calcium ruthenium trioxide (space group Cmcm, no. 63) / SevenNet-0 (machine-learned potential) / bulk modulus B: 143 GPa
SbGaSe2Te (space group Cm, no. 8), +1% isotropic strain within the (100) plane / PBE+D3(BJ) / strain-induced change in total energy: 1.042 meV atom⁻¹ / mean biaxial stress (tension positive): 0.766 GPa
AgCuCl2 (space group P3m1, no. 156), +1.2% isotropic strain within the (0001) plane / GFN1-xTB (tight binding) (remark: without LO-TO splitting) / maximum zone-center phonon frequency (no LO-TO splitting): 257 cm-1
wurtzite indium arsenide, +1.2% isotropic strain within the (11-20) plane / GFN1-xTB (tight binding) / minimum optical phonon frequency ω_min at the Γ point (imaginary modes negative): 17.41 cm-1
α-quartz silica (space group P3_221, no. 154) / r2SCAN / ΔE (vs. P41212 phase): -6.19 meV atom⁻¹
InGa2AlO6 (space group Cm), -1.6% biaxial strain in the (001) plane / PBEsol (remark: doubtful) / mh* (harmonic average over directions): 2.788 m_0
Li2TaPO6 (space group R-3, no. 148) / r2SCAN / enthalpy of formation: -2.5 eV atom⁻¹
BaMnSb2 (space group I4/mmm, no. 139), at 2 GPa / r2SCAN / net magnetization: 0.0 μB per atom
TaPtS3Se, atomically thin sheet / PBEsol / lattice parameter along the a axis: 3.419 Å / b-axis length: 5.870 Å / nearest-neighbor distance averaged over all atoms: 2.417 Å / geometric thickness (center to center of the outermost atoms): 3.240 Å / distance from tantalum to the closest atom in its first coordination shell: 2.329 Å / longest center-to-vertex distance in the Ta coordination polyhedron: 2.974 Å
LaYAl2O6 (space group I-42m, no. 121) / PBEsol / calculated Eg^dir: 3.605 eV
trigonal tellurium (space group P3_221, no. 154), uniaxially strained by -1.6% along [1-100] / SevenNet-l3i5 (machine-learned potential) / minimum optical phonon frequency ω_min at the Γ point (imaginary modes negative): 55.81 cm-1
GeSSe, atomically thin sheet / SCAN / minimum optical phonon frequency ω_min at the Γ point (imaginary modes negative): 141.3 cm-1
CaMn2SbBi (space group P3m1, no. 156), uniaxially strained by +0.8% along [11-20] / LDA (remark: doubtful) / density of electronic states g(E) within roughly 0.2 eV on either side of the Fermi level: 0.499 states/eV per atom
HfZrNb3CN4 (space group Imm2, no. 44) / PET-OMAD-S (machine-learned potential) / V/N: 11 Å³/atom
LiCuTa2O6 (space group R32, no. 155) / PBEsol / conduction-band effective mass: 0.61 m_0
Sr (space group Fm-3m) / PBEsol / G_VRH: 6.47 GPa / isotropic Young's modulus in the Voigt–Reuss–Hill (VRH) scheme: 16.59 GPa / elastic tensor component C11: 16.05 GPa / elastic tensor component C12: 11.05 GPa / elastic tensor component C44: 11.97 GPa / Poisson's ratio νH in the Hill approximation: 0.282 [measured: shear modulus 6.03 GPa (α (A1), 298 K), Young's modulus 16 GPa (fcc), C11 14.7 GPa (single crystal, 298 K), C12 12.04 GPa (from measured phonon spectra), C44 9.9 GPa (from measured phonon spectra), Poisson's ratio 0.28 (α (A1), 298 K)]